{"compound": "tetragonal ReMoO6", "space_group": "P4/mmm, tetragonal", "method": "PET-MAD-S 1.6 (machine-learned potential)", "frequency of the lowest Γ-point optical mode (negative values denote imaginary frequencies) [1/cm]": -130.6}
{"compound": "Ge2SSe", "system": "2D form, +1% biaxial strain in its plane", "method": "PET-OMat-S (machine-learned potential)", "remark": "doubtful: it relaxed to a cell whose proportions differ from the given one's by over 8%", "strain energy [meV atom⁻¹]": 1.168, "mean in-plane 2D stress (positive = tensile) [N/m]": 0.430}
{"compound": "MoSe2", "system": "2D form", "method": "RPBE", "remark": "without LO-TO splitting", "highest Γ-point phonon frequency [1/cm]": 328}
{"compound": "tetragonal TaWC2", "space_group": "P4/mmm, tetragonal", "system": "+3.6% biaxial strain in the (100) plane", "method": "LAK", "density of electronic states g(E) within roughly 0.2 eV on either side of the Fermi level [states/eV per atom]": 0.435, "⟨v_F⟩ [10⁵ m/s]": 7.606}
{"compound": "BaSrZrSnO6", "space_group": "F-43m", "system": "+2% biaxial strain in the (001) plane", "method": "HSE06", "theoretical minimum vertical band gap [eV]": 6.129}
{"compound": "hexagonal ZrCo6Ge3Si3", "space_group": "P-6m2, hexagonal", "method": "SevenNet-l3i5 (machine-learned potential)", "stiffness matrix element C44 [GPa]": 63.09}
{"compound": "monoclinic Li2TaNbO6", "space_group": "C2, monoclinic", "system": "+1.5% uniaxial strain along [010]", "method": "PBE", "V/N [Å^3/atom]": 12.7}
{"compound": "CdSnO2", "space_group": "P4mm", "method": "r²SCAN+rVV10", "remark": "doubtful: it includes the strain energy of another functional's geometry", "formation energy per atom [eV/atom]": -1.19}
{"compound": "SrNbRu2Si2", "space_group": "P4mm", "method": "PBE", "formation energy per atom [eV/atom]": -0.32}
{"compound": "LiCaSb", "space_group": "P4/nmm", "system": "+1% biaxial strain in the (001) plane", "method": "PET-OMat-S+D3(BJ) (machine-learned potential)", "remark": "without LO-TO splitting", "highest Γ-point phonon frequency [1/cm]": 393}
{"compound": "monoclinic MnFe2", "space_group": "C2/m, monoclinic", "system": "-2.25% uniaxial strain along [100]", "method": "revPBE", "remark": "doubtful", "net magnetization [μB/atom]": 0.00}
{"compound": "hcp Ir", "space_group": "P63/mmc", "method": "CHGNet 0.3.0 (machine-learned potential)", "V/N [Å^3/atom]": 14.6, "observed": "Ir (Fm-3m): volume = 14.15 Å³/atom (diffraction)"}
{"compound": "rock-salt HfC", "space_group": "Fm-3m, cubic", "method": "optB88-vdW", "density of electronic states g(E) within roughly 0.2 eV on either side of the Fermi level [states/eV per atom]": 0.140}
{"compound": "hexagonal InGa3N4", "space_group": "P63mc, hexagonal", "system": "+2.25% shear strain between [1-100] and [0001]", "method": "PBEsol", "remark": "without LO-TO splitting", "highest Γ-point phonon frequency [1/cm]": 661}
{"compound": "monoclinic MgZnO2", "space_group": "C2/m, monoclinic", "system": "-3.6% uniaxial strain along [100], other dimensions held", "method": "PBEsol", "strain energy [meV atom⁻¹]": 13.86, "applied uniaxial stress (σ > 0 for tension) [GPa]": -12.19}
{"compound": "tetragonal K3Co2Cl7", "space_group": "I4/mmm, tetragonal", "method": "HSE06", "max. atomic spin moment m_s [μ_B]": 2.715}
{"compound": "trigonal Al2CS", "space_group": "P3m1, trigonal", "method": "HSE06", "theoretical bandgap [eV]": 2.50}
{"compound": "cubic Nb3Ir", "space_group": "Pm-3n, cubic", "system": "+2.4% biaxial strain in the (001) plane, other dimensions held", "method": "r²SCAN", "strain energy [meV atom⁻¹]": 31.28, "mean in-plane stress σ_∥ (positive = tensile) [GPa]": 12.14}
{"compound": "FeCo2Mn", "space_group": "C2/m", "system": "on the lattice of FeCo2Pd", "method": "PBEsol", "theoretical bandgap [eV]": 0.00}
{"compound": "wurtzite CdTe", "space_group": "P63mc", "method": "LDA", "bulk modulus K [GPa]": 46, "observed": "CdTe (F-43m): bulk modulus = 42.1 GPa"}
{"compound": "cubic In3GaP4", "space_group": "P-43m, cubic", "system": "-3% biaxial strain in the (001) plane", "method": "PET-OMat-S (machine-learned potential)", "V/N [Å^3/atom]": 24.2}
{"compound": "cubic KNbO3", "method": "rev-vdW-DF2", "remark": "doubtful", "direction-averaged hole mass m_h (harmonic mean) [mₑ]": 1.482}
{"compound": "rhombohedral BiSb3Te6", "space_group": "R3m, rhombohedral", "system": "-1% uniaxial strain along [1-100]", "method": "PBE+D3(BJ)", "mean ε_trans [%]": 0.326}
{"compound": "monoclinic SrPSe3", "space_group": "P21/c, monoclinic", "system": "+1.5% biaxial strain in the (001) plane", "method": "HSE06@PBE", "theoretical minimum vertical band gap [eV]": 3.014}